{"formula": "Ga3AsSb2", "sg": "P3m1", "xc": "RPBE", "remark": "doubtful", "density of states N(E) averaged over approximately EF ± 0.4 eV [states/eV per atom]": 0.039}
{"formula": "scandium aluminate perovskite", "sg": "Pnma", "xc": "MACE-MPA-0 (machine-learned potential)", "heat of formation [eV/atom]": -3.4}
{"formula": "beryllium zinc sulfide BeZnS2", "sg": "P3m1", "case": "neutral antisite Be on the S sublattice (Be_S) (next to 3 Be and 1 Zn), biaxial ε∥ = -3% on (0001), 36 atoms/cell", "xc": "PBE", "M_tot per cell [μB]": 1.997, "highest spin magnetic moment among all atomic sites [μB]": 0.365}
{"formula": "alpha-tin selenide", "sg": "Pnma", "case": "freestanding sheet, 4-layer", "xc": "LDA", "computed band gap [eV]": 0.6, "experimental value": "SnSe (alpha phase monolayer, staggered black-phosphorus type, Pnma): band gap 2.12 eV (monolayer, film, 4.2 K, scanning tunneling spectroscopy)"}
{"formula": "Ga4Al2P3As3", "sg": "P3m1", "case": "neutral antisite P on the Al sublattice (P_Al) (next to 4 P), periodic cell with 36 atoms", "xc": "HSE06", "computed largest gap near EF [eV]": 0.519, "computed energy gap between occupied and unoccupied states [eV]": 0.519}
{"formula": "BaCaF4", "sg": "R-3m", "case": "(11-20) surface, 8.3 Å film", "xc": "PBEsol", "γ_surf [J/m2]": 0.4}
{"formula": "chalcopyrite silver gallium telluride(110) surface", "case": "11.1 Å thick film", "xc": "LDA", "remark": "doubtful: it includes the strain energy of another functional's geometry", "γ_surf [J/m2]": 0.4}
{"formula": "sodium selenide (Na2Se)", "case": "slab model of the (110) surface, ~10 Å thick", "xc": "PBE", "IP [eV]": 4.6}
{"formula": "WN", "sg": "P63mc", "case": "Sb substituting for W, 1 in 18", "xc": "PBEsol", "energy of substitution [eV]": 1.8}
{"formula": "zinc-blende Sn0.5Ge0.5", "xc": "r²SCAN", "bulk modulus K [GPa]": 55}
{"formula": "titanium tantalum carbide TiTaC2", "sg": "R-3m", "case": "Zr-on-Ti substitution (Zr_Ti), on 1 of 7 sublattice sites", "xc": "PET-OMat-S (machine-learned potential)", "energy of substitution [eV]": 0.2}
{"formula": "silver copper sulfide (AgCuS)", "sg": "Pnma", "case": "(010) surface, 5.9 Å thick film", "xc": "PBEsol", "IP [eV]": 5.4}